Calculated properties

Crystal & Space group & Case & experiment & Functional & Remark & Result \\
\hline
BaAgIBr2 & C2/m & - & - & vdW-DF3-opt2 & doubtful: it includes the strain energy of another functional's geometry & formation energy from the elements -1.59 eV per atom \\
KGeSb & P3m1 & - & - & PBEsol & - & elastic stiffness coefficient c44 15.08 GPa; isotropic Poisson ratio (VRH) 0.257; longitudinal sound velocity vl (polycrystalline) 3.488 km s⁻¹; polycrystalline shear wave velocity 1.996 km s⁻¹; Debye temperature derived from elastic moduli 209.6 K \\
ordered Hg0.5Zn0.5C2N2S2 & I-4 & - & highest zone-centre phonon = 2158 cm⁻¹ (powder, FTIR absorption) & r2SCAN & without LO-TO splitting & maximum zone-center phonon frequency (no LO-TO splitting) 2220 cm⁻¹ \\
CaBe & Pmma & - & - & r2SCAN & doubtful: the cell and its end members may not have kept one structure & enthalpy of mixing ΔH_mix with respect to pure P63/mmc beryllium and P63/mmc calcium 344.3 meV per atom \\
ZrSe2I2 & C2/m & biaxially strained by +2% in the (001) plane & - & evGW@r²SCAN & - & computed Eg (direct) 2.654 eV \\
ordered Mg0.5Zn0.5RhGa & P-3m1 & - & - & LDA & - & V/N 13.9 A^3/atom \\
NbCu3 & P4/mmm & - & - & PBEsol & - & density of electronic states g(E) within roughly 0.2 eV on either side of the Fermi level 0.515 states/eV per atom; Fermi velocity averaged over the Fermi surface 5.418 10⁵ m/s; Hill-averaged shear modulus GH 62.77 GPa; aggregate Young's modulus Y (VRH) 167.8 GPa; elastic stiffness coefficient c11 266.7 GPa; elastic stiffness coefficient c12 108.7 GPa \\
BaGa2 & I41/amd & - & - & r²SCAN-L & - & formation energy from the elements -0.49 eV per atom \\
AgF2 & P21/c & - & - & AM05 & - & density of electronic states g(E) within roughly 0.2 eV on either side of the Fermi level 0.445 states/eV per atom \\
CaYSbS & R3m & - & - & LDA & - & V/N 24.9 A^3/atom \\
Nb3Te2 & I4/mmm & biaxially strained by -1% in the (001) plane & - & rVV10 & - & density of electronic states g(E) within roughly 0.2 eV on either side of the Fermi level 0.496 states/eV per atom; energy difference ΔE with respect to the unstrained lattice 3.459 meV per atom; mean in-plane normal stress in the tension-positive convention -2.479 GPa \\
RbSnP & R3m & - & - & r2SCAN & - & V/N 31.7 A^3/atom \\
CaZr2Ir2 & I4/mmm & biaxially strained by +1.5% in the (001) plane & - & r2SCAN & - & unit-cell edge length a 4.577 Å; lattice parameter c 10.85 Å; crystal density 8.872 g/cc; mean NN distance 2.796 Å; minimum distance from Ca to its nearest neighbors 3.478 Å; d_max from Ca to its first coordination shell 3.548 Å \\
TaAu6Al & P4/mmm & - & - & r²SCAN+D3(BJ) & - & density of electronic states g(E) within roughly 0.2 eV on either side of the Fermi level 0.295 states/eV per atom \\
antifluorite Mg2Si & - & ε = -3.6% along [001], all other strain components zero & unstrained Mg2Si (antifluorite, Fm-3m): band gap = 0.77 eV (0 K, indirect) & r²SCANh & - & computed energy gap 0.54 eV \\
MgCu2GeSe3Te & Cm & - & - & r²SCAN+D3(BJ) & - & computed energy gap 0.39 eV \\
Pb2CdSnS4 & R-3m & - & - & LDA & - & V/N 22.9 A^3/atom \\
Cs3SeO4H & P-43m & - & - & PBEsol & without LO-TO splitting & maximum zone-center phonon frequency (no LO-TO splitting) 814 cm⁻¹ \\
V5Fe & Cmmm & - & - & HSE06 & - & formation energy from the elements 0.06 eV per atom \\
wurtz-kesterite Ag2ZnSiS4 & - & under uniaxial strain of -1% in the [001] direction & - & PBEsol & - & V/N 20.1 A^3/atom \\
Li2SnO3 & Cmmm & - & - & HSE06 & - & V/N 10.3 A^3/atom \\
FeB & Cmcm & - & FeB (Pnma): ordered moment = 1.1 μB (for Fe, 4 K, magnetisation) & vdW-DF-C09 & - & density of electronic states g(E) within roughly 0.2 eV on either side of the Fermi level 0.739 states/eV per atom; Fermi velocity averaged over the Fermi surface 2.972 10⁵ m/s; spin polarization ratio near the Fermi energy -44.62 %; maximum atom-resolved spin moment 1.528 μB \\
Mg2Zn2SSe3 & P3m1 & -1% uniaxial strain along [11-20] & - & SevenNet-0 (machine-learned potential) & - & energy difference ΔE with respect to the unstrained lattice 0.415 meV per atom; uniaxial tensile stress (negative in compression) -0.545 GPa \\
ordered Mg0.5Zn0.5S0.25Te0.5Se0.25 & Pm & - & - & TPSS & - & computed energy gap 1.31 eV \\
CoPdNi4 & P3m1 & ε = +2.4% along [11-20], all other strain components zero & - & LDA & - & magnetization M 0.74 Bohr magnetons per atom \\
BaZr2As2 & I4/mmm & - & - & HSE06 & - & formation energy from the elements -1.06 eV per atom \\
TiTa2W5 & I4/mmm & - & - & PET-OMat-S (machine-learned potential) & - & bulk modulus K 237 GPa \\
BaGeF6 & R-3m & - & - & vdW-DF2 & - & formation energy from the elements -3.26 eV per atom \\
MgAgGaSe2S & P1 & - & - & optPBE-vdW & doubtful & hole conductivity effective mass (directional harmonic mean) 1.002 m₀ \\
MgScTa & P3m1 & - & - & revTPSS & - & formation energy from the elements 0.19 eV per atom \\
Li2ZnSi & F-43m & - & - & PET-OMat-S (machine-learned potential) & - & lowest Γ-point phonon frequency excluding acoustic modes (imaginary reported as negative) 210.9 cm⁻¹; average lattice thermal conductivity at 300 K 3.274 W m⁻¹ K⁻¹; lattice thermal conductivity (κxx + κyy + κzz)/3 at 300 K with one isotope per element 3.322 W m⁻¹ K⁻¹ \\
YCuNiGe2 & I-4m2 & - & - & PBEsol & without LO-TO splitting & maximum zone-center phonon frequency (no LO-TO splitting) 257 cm⁻¹ \\